Calculated properties

[PBEsol+D3(BJ)] brownmillerite Sr2In2O5 (Ima2): calculated largest energy gap near the Fermi level = 1.098 eV, calculated HOMO-LUMO gap = 1.098 eV
[HSE06@PBE] MgZn4O5 (#160), neutral oxygen vacancy (site 1 of 5), 30-atom cell: calculated largest energy gap near the Fermi level = 2.411 eV, calculated HOMO-LUMO gap = 2.411 eV [experimental value: Mg0.2Zn0.8O (wurtzite, P63mc): band gap = 3.58 eV (film, 300 K, UV-Vis transmittance and reflectance)]
[DFT (r2SCAN)] Sc3AlN4 (#166), cadmium-for-scandium substitution (site 1 of 2), 16.7% Cd: calculated largest energy gap near the Fermi level = 0.849 eV, calculated HOMO-LUMO gap = 0.000 eV
[DFT-PBE] MoTe4Br, neutral tellurium vacancy (site 1 of 4) in a sheet, 36-atom cell: calculated largest energy gap near the Fermi level = 0.706 eV, calculated HOMO-LUMO gap = 0.706 eV
[DFT-PBE] columbite titania, fluorine-for-oxygen substitution, 1 in 16: calculated largest energy gap near the Fermi level = 2.517 eV, calculated HOMO-LUMO gap = 0.000 eV [experimental value: TiO2 (Pbcn): optical gap = 3.18 eV (nanostructure, roughly, taken as an indirect gap, at an unstated temperature, by EELS and diffuse reflectance, on a nanocrystalline powder)]
[HSEsol] Zn2SSe (#156): calculated largest energy gap near the Fermi level = 2.576 eV, calculated HOMO-LUMO gap = 2.576 eV
[HSE06@PBE] lithium indate (LiInO2) (#141), neutral oxygen vacancy, under +1.2% of biaxial strain in the (001) plane, 32-atom cell: calculated largest energy gap near the Fermi level = 1.426 eV, calculated HOMO-LUMO gap = 1.426 eV [experimental value: undoped LiInO2 (tetragonal, I41/amd): band gap = 4.0 eV (powder, UV-vis diffuse reflectance)]
[GFN1-xTB (tight binding)] WMoS3Se (#8) (remark: doubtful: it relaxed to a cell whose proportions differ from the given one's by over 8%): calculated largest energy gap near the Fermi level = 1.369 eV, calculated HOMO-LUMO gap = 1.369 eV
[r2SCAN+rVV10] rhenium nitride tetrachloride (ReNCl4) (#79), sulfur-for-nitrogen substitution, 1 in 4: calculated largest energy gap near the Fermi level = 0.889 eV, calculated HOMO-LUMO gap = 0.000 eV
[revPBE] MgZnO2 (#115): calculated largest energy gap near the Fermi level = 2.201 eV, calculated HOMO-LUMO gap = 2.201 eV [experimental value: Mg0.5Zn0.5O (alloy): band gap = 4.5 eV (film, metastable solid solution)]
[DFT-PBEsol] Sr2TiGeO6 (#225), nitrogen-for-oxygen substitution, 1 in 24: calculated largest energy gap near the Fermi level = 2.256 eV, calculated HOMO-LUMO gap = 0.000 eV
[HSEsol] GaAl3N4 (#8), cadmium-for-gallium substitution (site 1 of 2), 1 in 4: calculated largest energy gap near the Fermi level = 3.027 eV, calculated HOMO-LUMO gap = 0.235 eV, net spin magnetic moment per cell = 1 μ_B, maximum spin magnetic moment on a single atom = 0.252 μ_B [experimental value: Al0.75Ga0.25N (alloy, wurtzite, P63mc): band gap = 5.25 eV (film, 300 K, deep-UV photoluminescence)]
[DFT-PBEsol] Si6ON7 (Pm), far pair: calculated largest energy gap near the Fermi level = 1.792 eV, calculated HOMO-LUMO gap = 1.792 eV
[HSE06@PBE] α-gallia, neutral interstitial oxygen, 40-atom cell: calculated largest energy gap near the Fermi level = 3.458 eV, calculated HOMO-LUMO gap = 3.458 eV [experimental value: undoped Ga2O3 (α, corundum, R-3c): band gap = 5.1 eV]
[DFT (r2SCAN)] Pb2Sc2Se5 (#164): calculated largest energy gap near the Fermi level = 0.506 eV, calculated HOMO-LUMO gap = 0.506 eV
[DFT (LDA)] Al3InSb4 (#215), neutral aluminum-on-indium antisite, 32-atom cell: calculated largest energy gap near the Fermi level = 0.971 eV, calculated HOMO-LUMO gap = 0.971 eV
[DFT (LDA)] Ge4SSe3 (#6): calculated largest energy gap near the Fermi level = 0.884 eV, calculated HOMO-LUMO gap = 0.884 eV [experimental value: GeS0.25Se0.75 (alloy, Pnma): band gap = 1.27 eV (nanostructure, diffuse reflectance)]
[rVV10] GeSb2STe3 (#160), bismuth-for-germanium substitution, 1 in 4: calculated largest energy gap near the Fermi level = 0.275 eV, calculated HOMO-LUMO gap = 0.000 eV
[DFT-PBEsol] ZrSi5C6 (#146), neutral zirconium-on-silicon antisite (site 3 of 3), 24-atom cell: calculated largest energy gap near the Fermi level = 1.100 eV, calculated HOMO-LUMO gap = 1.100 eV
[PBE0] ScInAl2S6 (#146): calculated largest energy gap near the Fermi level = 3.852 eV, calculated HOMO-LUMO gap = 3.852 eV
[DFT-PBEsol] thortveitite (scandium pyrosilicate), hafnium-for-scandium substitution, 1 in 6: calculated largest energy gap near the Fermi level = 4.497 eV, calculated HOMO-LUMO gap = 0.000 eV
[DFT-PBE] β-germanium(IV) nitride (#176), gallium-for-germanium substitution, 1 in 12 (remark: doubtful: the moment doesn't fit the electron count, so bands are partly filled on this k-mesh): calculated largest energy gap near the Fermi level = 1.721 eV, calculated HOMO-LUMO gap = 0.000 eV
[DFT-PBE] Ga2S2Te (#109), neutral tellurium vacancy, 40-atom cell: calculated largest energy gap near the Fermi level = 0.992 eV, calculated HOMO-LUMO gap = 0.992 eV
[PBE0] GeSi13 (#160): calculated largest energy gap near the Fermi level = 1.859 eV, calculated HOMO-LUMO gap = 1.859 eV